crystal; symmetry; system; experiment; functional; remark; result
Mg2NiAg; P4/mmm; -; -; SevenNet-0 (machine-learned potential); -; V/N 16 A^3/atom
KAuS2; P4/mbm, tetragonal; -; -; PET-OMat-S (machine-learned potential); -; heat of formation -0.6 eV atom⁻¹
ZnPd2Al4; Cmmm, orthorhombic; -; -; r²SCAN; -; electronic density of states near the Fermi level (within about 0.2 eV) 0.197 states/eV per atom
HfVS2Se2; P2/m; -; -; r2SCAN+D3(BJ); -; "electronic density of states near the Fermi level (within about 0.4 eV) 0.404 states/eV per atom; spin polarization around the Fermi energy 73.63 %; highest phonon frequency at q = 0 for the cell used in the calculation 314.0 1/cm; maximum site-projected spin moment 1.310 μB"
Fr5HCl4; I4/m; -; -; GGA-PBEsol; without LO-TO splitting; ω_max(Γ) 441 1/cm
Ca2IrAgC; P4/mmm, tetragonal; -; -; vdW-DF-cx; -; heat of formation -0.3 eV atom⁻¹
SrScAgS3; Cmcm, orthorhombic; -; -; GW (G₀W₀@HSE06); -; calculated electronic band gap 2.9 eV
HfSn4S6Se4; P3m1, trigonal; -; -; DSH; -; calculated E_g (direct) 1.957 eV
MgZrRuAu; P4mm, tetragonal; -; -; GGA-PBEsol; -; "minimum optical phonon frequency ω_min at the Γ point (imaginary modes negative) 94.70 1/cm; phonon-induced electrical resistivity parallel to the basal plane at 300 K 29.09 μΩ-cm; c-axis ρ_e-ph at 300 K 20.28 μΩ-cm; electron-phonon mass enhancement parameter λ 0.465; electron mean free path λ (300 K) 5.907 nm"
Gd2Si2O7; C2/m, monoclinic; at 5 GPa; Gd2Si2O7 (P-1) at ambient pressure: volume = 12.29 Å³/atom (diffraction); rigid-ion Morse (force field); -; V/N 13 A^3/atom
IrNi5; Cmmm, orthorhombic; -2.25% biaxial strain in the (010) plane; -; HSE; doubtful: the cell isn't fully relaxed; calculated electronic band gap 0.0 eV
TaVGe; I4/mmm, tetragonal; -; -; HSE; doubtful: it includes the strain energy of another functional's geometry; heat of formation -0.5 eV atom⁻¹
MgPt6Pd; Fm-3m, cubic; -; -; LDA; -; "longitudinal sound velocity v_l (polycrystalline) 4.494 km/s; transverse sound velocity v_t of the polycrystalline aggregate 2.127 km/s; Debye temperature from elastic constants 291.1 K"
Sr2AgZn; Fm-3m, cubic; -; -; LDA; -; heat of formation -0.2 eV atom⁻¹
NbMo3Pd8; C2/m, monoclinic; -; -; HSE; -; electronic density of states near the Fermi level (within about 0.4 eV) 0.463 states/eV per atom
ZrTi2Ag; P4/mmm; -; -; EAM (force field); -; "elastic modulus C44 62.21 GPa; isotropic Poisson ratio (VRH) 0.369; longitudinal sound velocity v_l (polycrystalline) 4.651 km/s; transverse sound velocity v_t of the polycrystalline aggregate 2.121 km/s; Debye temperature from elastic constants 265.9 K"
half-Heusler NbIrGe; F-43m, cubic; -; NbIrGe (Pnma): volume = 15.52 Å³/atom (diffraction); LDA; -; V/N 17 A^3/atom
BaNa2HfSe3S; Cm, monoclinic; -; -; r²SCAN; -; "hole conductivity effective mass (directional harmonic mean) 0.985 m₀; Hill-averaged shear modulus G_H 11.00 GPa; Hill-averaged Young's modulus 28.65 GPa; isotropic Poisson ratio (VRH) 0.302; longitudinal sound velocity v_l (polycrystalline) 2.878 km/s"
SnPb5Se6; P-31m, trigonal; -; -; PET-OMat-S (machine-learned potential); without LO-TO splitting; ω_max(Γ) 144 1/cm
SiS2; P3221; at 1.5 GPa; -; r²SCAN; -; "minimum optical phonon frequency ω_min at the Γ point (imaginary modes negative) 69.98 1/cm; one-third of the trace of the high-frequency dielectric tensor 5.556; zero-frequency electronic refractive index (directional average) 2.357; optical birefringence (extraordinary minus ordinary) 0.125"
Co4Rh; I4/m, tetragonal; -; -; GAM; -; "electronic density of states near the Fermi level (within about 0.4 eV) 1.161 states/eV per atom; spin polarization around the Fermi energy -74.70 %; maximum site-projected spin moment 1.926 μB"
Th3S3H3IBr2; Cm; -; -; rVV10; -; "Hill-averaged shear modulus G_H 19.73 GPa; Hill-averaged Young's modulus 49.91 GPa; isotropic Poisson ratio (VRH) 0.265"
Sr2BiNbO6; C2/m, monoclinic; on the lattice of Ba2BiNbO6; -; DD-RSH-CAM; -; calculated E_g (direct) 3.969 eV
tetragonal SrRuO3; I4/mcm, tetragonal; -1% uniaxial strain along [001]; -; r²SCAN; -; avg. transverse strain ε_T 0.308 %